Computed values

formula	space group	case	theory	remark	theoretical energy band gap [eV]	experimental value
Sn3Na	Pm-3m	+1.2% uniaxial strain along [001]	r²SCAN	-	0.00	-
NaInO	P4/mmm	+2.4% biaxial strain in the (001) plane	r²SCAN	-	0.00	-
Cu2CsBr3	Cmcm	-3.6% biaxial strain in the (001) plane	PBE0+D4	-	4.06	unstrained Cu2CsBr3 (Cmcm): optical gap = 3.89 eV (powder, photoluminescence excitation peak at room temperature)
Cs2LiLuCl6	R-3m	-	LDA	-	5.04	-
Zr4CN3	Pmmm	-	GGA-PBEsol	-	0.00	-
K2LiBiCl6	P4/mmm	-	revPBE	-	1.58	-
CdPbSe2	R-3m	-	HSE	-	0.91	-
SnPbAg2Se4	I-4	+1.12% shear strain between [110] and [001]	HSE06@PBE	-	1.11	-
B6N5Sb	Amm2	-	rev-vdW-DF2	-	0.00	-
NbVCN	P3m1	+1.5% biaxial strain in the (11-20) plane	r²SCAN+rVV10	-	0.00	-
PtSi	Pm-3m	-	LDA	-	0.00	PtSi (B31, Pnma): band gap = 0 eV (a metal, no gap)
W4SSe7	Pm	+2.4% shear strain between [010] and [001]	PBE+D3(BJ)	-	0.84	-
GeSiO4	P21	-1.2% biaxial strain in the (100) plane	HSE	-	5.75	-
2H-SiGe	-	-	PW91	-	0.43	Si0.5Ge0.5 (alloy, amorphous): optical gap = 1.43 eV (film, hydrogenated a-Si,Ge:H, about 50 at.% Ge, magnetron sputtered, Tauc plot)
In2Ca	P63/mmc	+2.4% biaxial strain in the (0001) plane, other dimensions held	LDA	-	0.00	-
TiSi2O6	C222	+1% uniaxial strain along [100]	GGA-PBEsol	-	4.26	-
WMoIrO9	P4mm	at 12 GPa	GGA-PBE	-	0.00	-
VTiGe2	Pmmm	-	LDA	-	0.00	-
Ga2InP3	P63mc	-	GGA-PBEsol	-	0.87	-
MgZnO2	P4/mmm	-	HSE06@PBE	-	3.48	Mg0.5Zn0.5O (alloy): band gap = 4.5 eV (film)
ZnMg3O4	Pm-3m	+1.6% biaxial strain in the (001) plane, other dimensions held	GGA-PBE	-	1.91	-
SnCaSe2	R-3m	-	GGA-PBE	-	0.96	-
Al3ScN4	Cm	on the lattice of GaAl3N4	GGA-PBEsol	-	3.99	-
MoW3S12	P4mm	-	GGA-PBEsol	-	0.00	-
α-Fe2O3	-	+3% biaxial strain in the (0001) plane	rSCAN	doubtful: the run may have ended in a false, metastable or unconverged electronic or spin state	1.21	Fe2O3 (hematite, R-3c): band gap = 2.1 eV (n-type)
Hf2Zr3Ti3Si8	Pmm2	at 9 GPa	r²SCAN	-	0.00	-
AlGa2Sc3N6	P3m1	-	HSE	-	3.72	-
Al2Ni	P-3m1	-0.8% uniaxial strain along [0001]	GGA-PBEsol	-	0.00	-
SnCd2SiN4	Pc	+3% shear strain between [010] and [001]	r²SCAN+rVV10	-	0.88	-
FeCoNa2F6	C2/m	-	GGA-PBEsol	-	0.00	-
FeNi	C2/m	+1.6% uniaxial strain along [001], other dimensions held	WC	-	0.00	-
KLiNb2O6	R3	-	PBE0@PBE	-	5.18	-